Simulation summary

Task: estimate the vdW-DF-cx result for Sn₂AuCu₂Ag [I4mm, No. 107].
Answer: volume per atom 18.2 Å^3/atom

Experiment gives unstrained FeSi (cubic B20, P213) a highest zone-centre phonon of 454 cm⁻¹ (single crystal, 4 K, far-infrared reflectivity).
Task: estimate the GGA-PBEsol result for FeSi [Pm3̄m, No. 221] (+2% biaxial strain in the (110) plane, other dimensions held) (remark: without LO-TO splitting).
Answer: top zone-centre optical mode 316 cm^-1

Task: estimate the PET-OMat-S (machine-learned potential) result for GaIr₂Hf [I4/mmm, No. 139].
Answer: lowest optical phonon frequency at Γ (imaginary shown as negative) 115.5 cm^-1

Task: estimate the r²SCAN result for Al₂Ga₃P₃As₂ [Imm2, No. 44].
Answer: formation enthalpy -0.58 eV per atom

Task: estimate the r2SCAN+D3(BJ) result for TiSe₃ [P2₁/m, No. 11] (+2.4% shear strain between [010] and [100]) (remark: doubtful: the gap is so narrow that the bands may be crossed or inverted).
Answer: calculated energy gap 0.09 eV

Task: estimate the r2SCAN+D3(BJ) result for Mo₂SSe₂Te [R3m, No. 160].
Answer: lowest optical phonon frequency at Γ (imaginary shown as negative) 27.43 cm^-1

Q: What does HISS give for SrMn2Sb2 [P-3m1] (-1% biaxial strain in the (0001) plane) (remark: not the ground state; doubtful: it relaxed to a cell whose proportions differ from the given one's by over 8%)?
A: The calculated energy gap is 0.29 eV.

Task: estimate the PET-OMAD-S (machine-learned potential) result for ZrTl₂Cl₄I₂ [C2/m, No. 12].
Answer: formation enthalpy -1.33 eV per atom

Task: estimate the HSE result for AgCo₂Zr₂ [Immm, No. 71] (+1.5% biaxial strain in the (001) plane) (remark: doubtful: it relaxed to a cell whose proportions differ from the given one's by over 8%).
Answer: volume per atom 17.8 Å^3/atom

Task: estimate the MVS result for Li4BaP2 [R-3m].
Answer: harmonic average of the effective mass of holes over crystal directions 0.547 mₑ

Task: estimate the PBEsol+DMFT result for PtRh₄ [I4/m, No. 87].
Answer: largest long-lived d-shell local moment in the paramagnetic state 0.151 μ_B, largest instantaneous d-shell moment m_inst 1.319 μ_B and m*/m_band 1.204

Task: estimate the MACE-MPA-0 (machine-learned potential) result for ordered InAs₀.₈Sb₀.₂ [R3m, No. 160].
Answer: C44 16.15 GPa, Hill-averaged Poisson ratio 0.328, Vickers hardness (empirical model) 2.826 GPa, longitudinal acoustic velocity (polycrystalline average) 3.703 km s⁻¹, aggregate shear-wave velocity V_S 1.873 km s⁻¹ and elastic Debye temperature θ_D 199.0 K

Task: estimate the GGA-PBEsol result for InB₄P₅ [Imm2, No. 44] (remark: without LO-TO splitting).
Answer: top zone-centre optical mode 763 cm^-1

Task: estimate the HISS result for Ca4ZnO5 [I4] (+5.4% shear strain between [001] and [110]).
Answer: lowest optical phonon frequency at Γ (imaginary shown as negative) 98.58 cm^-1

Task: estimate the SevenNet-0 (machine-learned potential) result for Mg4AuAg2 [R-3m].
Answer: G_VRH 16.43 GPa, Young's modulus (Voigt–Reuss–Hill average) 44.77 GPa, C11 84.99 GPa, C12 49.95 GPa, C13 34.33 GPa and C33 82.65 GPa

Q: What does HSE give for Pt₅Rh [C2/m, No. 12] (+1.2% uniaxial strain along [100])?
A: The lowest optical phonon frequency at Γ (imaginary shown as negative) is 76.91 cm^-1.